Computed values

Compound, Symmetry, Case, measured, Functional, Result
Se, No. 221, -, -, PBE, electronic DOS in a window of about ±0.2 eV centered on the Fermi energy 0.502 states/eV per atom; ⟨vF⟩ 15.95 10⁵ m/s
ordered Sn0.5Si0.5O2, No. 4, +1% biaxial strain in the (001) plane, -, HSE06@PBE, theoretical Eg 4.96 eV
B2 Co1 Ni1, No. 38, +3% biaxial strain in the (001) plane, -, PBEsol, cell parameter a 3.062 Å; b-axis lattice constant 2.961 Å; length of lattice vector c 7.054 Å; density 7.231 g/cc; average nearest-neighbor distance ⟨dNN⟩ 1.922 Å; shortest B–neighbor distance in the first coordination shell 1.819 Å
Ba2 Nb1 O6 Sn1, No. 123, -, -, PBE, cell parameter a 4.202 Å; length of lattice vector c 8.481 Å; density 6.457 g/cc; average nearest-neighbor distance ⟨dNN⟩ 2.235 Å; shortest Nb–neighbor distance in the first coordination shell 1.965 Å; maximum first-shell Nb–neighbour separation r_max 2.101 Å
W, Im-3m, -, bulk modulus 323 GPa, PBEsol, K0 325 GPa
As1 Fe6 Ge1, No. 166, -, -, PBEsol, magnetic moment 1.23 Bohr magnetons per atom
Si12 Ti1 V4 Zr1, No. 3, -, -, r2SCAN, shortest V–neighbor distance in the first coordination shell 2.472 Å; maximum first-shell V–neighbour separation r_max 2.766 Å
alpha-MoTe2, -, -, volume 24.96 Å³/atom (diffraction), LDA, atomic volume 24.4 Å³/atom
Mn5 Sn3, No. 193, -, -, PET-OMat-S (machine-learned potential), lowest zone-centre optic mode frequency (negative when imaginary) 57.83 1/cm
ordered RuGe0.25Si0.75, No. 146, -, -, LDA, cell parameter a 6.622 Å; length of lattice vector c 8.203 Å; density 8.974 g/cc; average nearest-neighbor distance ⟨dNN⟩ 2.384 Å
CdZnHg2Te4, P-42m, +2% uniaxial strain along [001], -, LDA, strain energy 1.131 meV atom⁻¹; σ_uniaxial (tensile > 0) 0.593 GPa
WMoS4, -, sheet, -, LAK, theoretical Eg 1.99 eV